Computed values

PBE predicts that ScTaO4 (space group P21) has a formation energy of -3.16 eV/atom.
AM05 gives Zn₃Sn₂O₅ (space group Imm2) a reciprocal of the direction-averaged inverse hole effective mass of 0.970 m_0.
PBE+U predicts that FePdRb₃O₄ (space group Cmcm) has a net spin moment of 0.00 μ_B/atom.
As measured, Ga2Te5 (I4/m) has a smallest direct gap of 1.36 eV (film, optical absorption corrected for scattering). PBEsol gives Ga₂Te₅ (space group I4/m) a calculated direct gap Eg,dir of 0.734 eV.
As measured, TaAgS3 (phase not stated) has a density of 6.82 g/cm³ (orthorhombic, layered). PBE predicts that TaAgS₃ (space group R3c) has a density of 6.187 g/cc, a nearest-neighbor distance averaged over all atoms of 2.364 Å, a unit-cell edge length a of 6.449 Å, a length of lattice vector c of 17.21 Å and an average distance from the Ag site to its 6 nearest neighbors of 2.782 Å.
PET-OMat-S (machine-learned potential) gives NiPdTi₂Si₄ (space group Pm) a volume per atom of 14.3 A^3/atom.
As measured, Pd (Fm-3m) has a plasma energy of 5.5 eV. r²SCAN predicts that Pd (space group Fm-3m) has a DOS within ~0.2 eV of EF of 2.077 states/eV per atom, a mean magnitude of the group velocity on the Fermi surface of 2.879 10⁵ m/s, a free-carrier plasma energy averaged over all directions of 7.285 eV and a direction-averaged ρλ of 4.469 10⁻¹⁶ Ω m².
MACE-MPA-0 (machine-learned potential) predicts that NiGeS₂ (space group P3̄m1) (remark: without LO-TO splitting) has a highest Γ-point phonon frequency of 242 1/cm.